PET-OMat-S (machine-learned potential) predicts that rhombohedral Co4NiSi10 (#166) (biaxial ε∥ = -4.5%, (10-10) plane) has an energy relative to the unstrained cell of 46.45 meV/atom and a mean in-plane stress, positive in tension of -12.42 GPa.
revTPSS gives LiCaHgAl (F-43m) a density of states within about 0.2 eV of the Fermi level of 0.190 states/eV per atom and a mean Fermi velocity of 5.199 10⁵ m/s.
optB88-vdW predicts that monoclinic ordered WSe0.5Te1.5 (#11) has a volume of 26.3 Å³/atom.
GGA-PBE predicts that a 2D slab of WS2 (+0.5% in-plane uniaxial strain perpendicular to the shortest lattice vector) (remark: without LO-TO splitting) has a highest zone-center phonon of 427 cm-1.
PET-OMAD-S+D3(BJ) (machine-learned potential) predicts that rhombohedral ordered Hg0.5Zn0.5Se0.5Te0.5 (#160) (-1% uniaxial deformation along [11-20]) has an energy relative to the unstrained cell of 0.446 meV/atom and a uniaxial stress, positive in tension of -0.511 GPa.
SevenNet-l3i5 (machine-learned potential) predicts that rhombohedral NiCu2Al2 (#160) has a lowest optical phonon at the zone centre (negative if imaginary) of 69.63 cm⁻¹.
GGA-PBE predicts that tetragonal Pb2MnHgO4 (#123) has a largest spin moment on one atom of 2.560 μB.
revPBE predicts that monoclinic Co2Ni2PtSi3 (#6) (remark: doubtful: it includes the strain energy of another functional's geometry) has a formation energy of -0.27 eV/atom.
GGA-PBE predicts that orthorhombic TaWMo2S8 (#25) (+1.2% uniaxial deformation along [100]) has a calculated band gap of 0.00 eV.
GGA-PBE gives L10 NiCu a mean Fermi velocity of 2.971 10⁵ m/s.
r²SCAN predicts that triclinic HfZrCN (#1) has a density of states within about 0.4 eV of the Fermi level of 0.287 states/eV per atom.
r2SCAN+rVV10 predicts that trigonal WReSTe3 (#156) has a density of states within about 0.2 eV of the Fermi level of 0.418 states/eV per atom.
In the lab, Mn5Si3 (P63/mcm) shows a volume of 12.44 Å³/atom (diffraction). PET-OMat-S (machine-learned potential) gives D8₈ Mn5Si3 a volume of 11.7 Å³/atom.
MACE-MPA-0 (machine-learned potential) gives tetragonal ordered Hf0.5Zr0.25Ti0.25O2 (#111) (-3% uniaxial deformation along [110]) a volume of 11.1 Å³/atom.
SevenNet-0 (machine-learned potential) predicts that trigonal NiAuCo2In2 (#156) has a formation energy of 0.09 eV/atom.
GGA-PBE predicts that orthorhombic HfTi2MoO8 (#65) has a density of states within about 0.4 eV of the Fermi level of 0.302 states/eV per atom, a spin polarisation near the Fermi level of 63.26 % and a largest spin moment on one atom of 1.216 μB.